Simulation summary

HSEsol gives CsCu$_{2}$Br$_{3}$ [Cmcm, no. 63] (at 2 GPa) a theoretical bandgap of 3.06 eV. In experiments on CsCu2Br3 (Cmcm) at ambient pressure, the optical gap is 3.89 eV (powder, photoluminescence excitation peak at room temperature). HSE06@PBE gives LiLaMo$_{2}$O$_{8}$ [I$\bar{4}$, no. 82] a theoretical bandgap of 5.29 eV. r2SCAN meta-GGA gives CoPt3Ge2Si2 [P4mm] a theoretical bandgap of 0.00 eV. rev-vdW-DF2 gives MoTiS$_{4}$ [P$\bar{6}$m2, no. 187] a theoretical bandgap of 0.00 eV. HSE06@PBE gives BaHfS$_{3}$ (barium hafnium sulfide) [P3m1, no. 156] a theoretical bandgap of 2.41 eV. TPSS predicts that zinc-blende HfC [F-43m] has a theoretical bandgap of 0.29 eV. HSE06@PBE gives InAl3P2As2 [Pmm2] (at 1 GPa) a theoretical bandgap of 1.77 eV. HSE06@PBE gives HfSi$_{2}$O$_{6}$ [C222, no. 21] a theoretical bandgap of 6.64 eV. r2SCANh gives SnZrGe$_{2}$Si$_{2}$N$_{8}$ [Pm, no. 6] (-3% biaxial strain in the (010) plane) a theoretical bandgap of 3.05 eV. DFT (PBE) gives Ga$_{2}$AlN$_{2}$P [P3m1, no. 156] (+0.75% biaxial strain in the (0001) plane) a theoretical bandgap of 0.00 eV. B3LYP gives ordered YSc$_{1.5}$Ga$_{0.5}$N$_{3}$ [P3m1, no. 156] a theoretical bandgap of 1.70 eV. DFT-LDA predicts that ordered Mg$_{0.25}$Zn$_{0.75}$O [Pm$\bar{3}$m, no. 221] has a theoretical bandgap of 1.34 eV. Experiment gives Mg0.25Zn0.75O (alloy, P63mc) a band gap of 3.83 eV (film, optical absorption). revTPSS gives PdCl2 [Pnnm] (on the lattice of CrCl2) a theoretical bandgap of 0.00 eV. DFT (PBEsol) gives monoclinic sodium azide a theoretical bandgap of 3.89 eV. DFT (PBEsol) gives ordered PbS$_{0.5}$Se$_{0.5}$ [R$\bar{3}$m, no. 166] (+4.5% uniaxial strain along [0001]) (remark: doubtful: the gap is so narrow that the bands may be crossed or inverted) a theoretical bandgap of 0.05 eV. When unstrained PbS0.5Se0.5 (alloy, Fm-3m) is measured, the band gap is 0.33 eV (300 K). HSE06 hybrid DFT predicts that rutile tin dioxide [P4$_{2}$/mnm, no. 136] has a theoretical bandgap of 2.34 eV. Experiment gives it a band gap of 3.54 eV. PBE0@PBE gives α-silicon nitride (+2.4% uniaxial strain along [11-20]) a theoretical bandgap of 6.53 eV. Measurements on unstrained Si3N4 (P31c) find an optical gap of 5.6 eV (powder, diffuse reflectance edge). HSE06 hybrid DFT gives AsSbSe$_{2}$Te [R3m, no. 160] a theoretical bandgap of 0.55 eV. GW (G0W0 from PBE) predicts that rutile (titanium dioxide) has a theoretical bandgap of 3.11 eV. In the lab, TiO2 (P42/mnm) shows a band gap of 3.1 eV (rutile, nominal reported gap). r2SCAN meta-GGA gives ordered Sn$_{0.5}$Ge$_{0.5}$ [Pmm2, no. 25] (-3% uniaxial strain along [010], other dimensions held) a theoretical bandgap of 0.00 eV. r2SCAN meta-GGA predicts that YInAlN$_{3}$ [P3m1, no. 156] (-3% biaxial strain in the (0001) plane) has a theoretical bandgap of 1.74 eV. PW91 gives La$_{4}$Se$_{3}$S$_{2}$O$_{2}$ [Amm2, no. 38] a theoretical bandgap of 1.00 eV. DFT (PBE) gives ordered Hf$_{0.25}$Zr$_{0.5}$Ti$_{0.25}$N [Pmm2, no. 25] (Pmm2 order with 62% unlike pairs) a theoretical bandgap of 0.00 eV. HSE06@PBE predicts that SnSiC2 [P3m1] (-1% uniaxial strain along [0001]) has a theoretical bandgap of 1.60 eV.